Simulation summary

monoclinic PdBaS2O6 [C2/c] by MACE-MPA-0 (machine-learned potential) → volume 18 Å3/atom
chalcopyrite ZnSiP2 [I-42d] by r2SCAN → a-axis lattice constant 5.377 Å, unit-cell parameter c 10.47 Å, D_calc 3.411 g cm⁻³, nearest-neighbor distance averaged over all atoms 2.283 Å; vs measured: a = 5.4, c = 10.44 Å, density 3.39 g/cm³ (X-ray)
HfMo3S6Te2 [P3m1] by vdW-DF3-opt2 → formation energy from the elements -0.9 eV per atom
rhombohedral AuAlSe2 (gold aluminum selenide) [R-3m] by r2SCAN → D_calc 6.921 g cm⁻³, nearest-neighbor distance averaged over all atoms 2.448 Å, a-axis lattice constant 3.752 Å, unit-cell parameter c 22.54 Å, mean distance d_avg of the 4 nearest atoms from the Se site 2.515 Å
tetragonal magnesium acetylide [P42/mnm], +1% biaxial strain in the (001) plane, other dimensions held by HSE06+BSE → lowest direct exciton binding energy 0.459 eV, n at 589 nm including e–h interaction 2.096
Al8P4As3Sb [P3m1] by SevenNet-0 (machine-learned potential) → lowest q = 0 optical phonon frequency ν_opt (minus sign if imaginary) 33.03 1/cm
trigonal MgCa2F6 (magnesium calcium fluoride) [P-31m], +1.5% uniaxial strain along [0001] by r2SCAN → E_strain 0.505 meV atom⁻¹, tension-positive uniaxial stress 0.802 GPa
trigonal La-Tl-Ga compound La3Tl2Ga [P-3m1] by mBEEF → volume 29 Å3/atom
cubic Zn2CuAs (zinc copper arsenide) [Fm-3m] by PET-OMat-S (machine-learned potential) (remark: without LO-TO splitting) → maximum zone-center phonon frequency (no LO-TO splitting) 114 1/cm
rhombohedral Ta-W compound TaW4 [R-3m], +2% biaxial strain in the (11-20) plane by HISS → calculated E_gap 0.0 eV
tetragonal hafnium diantimonide [P4/nmm] by rMS-RPBEl → volume 24 Å3/atom; vs measured: HfSb2 (Pnnm): volume 24.00 Å³/atom (diffraction)
tetragonal ZnBaAsH [P4/nmm] by PET-MAD-S 1.6 (machine-learned potential) (remark: without LO-TO splitting) → maximum zone-center phonon frequency (no LO-TO splitting) 872 1/cm
monoclinic BaSr2Ca2O5 (barium strontium calcium oxide) [C2/m] by PBEsol → K_0 94 GPa
cubic Ag-Sn compound Ag7Sn [Fm-3m], +1.5% biaxial strain in the (111) plane by GFN1-xTB (tight binding) → lowest q = 0 optical phonon frequency ν_opt (minus sign if imaginary) 62.19 1/cm
tetragonal LaIrSb (lanthanum iridium antimonide) [I41md] by r²SCAN+rVV10+SOC (remark: doubtful: it includes the strain energy of another functional's geometry) → formation energy from the elements -0.9 eV per atom
orthorhombic La2Ba2AsP [Imma] by PET-OMAD-S (machine-learned potential) → K_0 36 GPa
In2Ga2S2TeSe [Pm] by HSE06 → calculated E_gap 1.7 eV
trigonal Cd3MgS2Te2 [P3m1] by HSE06 → volume 30 Å3/atom
rhombohedral Cs2Sn2O3 (cesium tin oxide) [R-3m] by r2SCAN → conduction-band effective mass 0.32 m_0
tetragonal copper gallium telluride [P-4m2] by PET-OMAD-S+D3(BJ) (machine-learned potential) → lowest q = 0 optical phonon frequency ν_opt (minus sign if imaginary) 48.91 1/cm
monoclinic magnesium tantalate [C2/m] by r2SCAN → calculated direct band gap 5.032 eV; vs measured: MgTa2O6 (P42/mnm): optical gap 4.28 eV (at an unstated temperature, from the absorption edge in transmission, on a single crystal)
CsScS2 [P63/mmc], at 6 GPa by r2SCAN → a-axis lattice constant 3.744 Å, unit-cell parameter c 15.48 Å, D_calc 4.275 g cm⁻³, nearest-neighbor distance averaged over all atoms 2.750 Å, d_min(S–first shell) 2.569 Å, largest S–ligand distance in the first coordination shell 2.569 Å
rhombohedral bismuth telluride [R-3m], +1.5% uniaxial strain along [11-20] by SevenNet-l3i5+D3(BJ) (machine-learned potential) → E_strain 0.752 meV atom⁻¹, tension-positive uniaxial stress 0.478 GPa
tetragonal AgMg2GaSe4 (silver magnesium gallium selenide) [I-42m] by TASK → conduction-band effective mass 0.23 m_0
gahnite (zinc aluminate), -3% biaxial strain in the (110) plane, other dimensions held by r²SCAN+D3(BJ)-ATM → E_strain 28.94 meV atom⁻¹, direction-averaged in-plane stress σ_ip (positive for tension) -17.52 GPa
rhombohedral YLiOSe [R3m] by r²SCAN+D3(BJ) (remark: without LO-TO splitting) → maximum zone-center phonon frequency (no LO-TO splitting) 390 1/cm
Ti2Bi [I4/mmm], +3% biaxial strain in the (100) plane, other dimensions held by PET-OMat-S (machine-learned potential) → lowest q = 0 optical phonon frequency ν_opt (minus sign if imaginary) 61.36 1/cm
trigonal NiPtSb2 (nickel platinum antimonide) [P-3m1] by SevenNet-0 (machine-learned potential) → Hill-averaged shear modulus G_H 9.97 GPa, isotropic Young's modulus in the Voigt–Reuss–Hill (VRH) scheme 29.11 GPa, C11 134.0 GPa, C12 121.3 GPa, C13 104.3 GPa, C33 188.1 GPa
tetragonal CaBaF2Br2 [P4mm] by r2SCAN → conduction-band effective mass 0.58 m_0
trigonal silver indium sulfide [P3m1] by PBEsol → formation energy from the elements -0.4 eV per atom
tetragonal RuLaGeN [P4/nmm] by PBEsol (remark: without LO-TO splitting) → maximum zone-center phonon frequency (no LO-TO splitting) 642 1/cm
Y3AlN [Pm-3m], +1.6% biaxial strain in the (111) plane by HSE06 → calculated E_gap 0.0 eV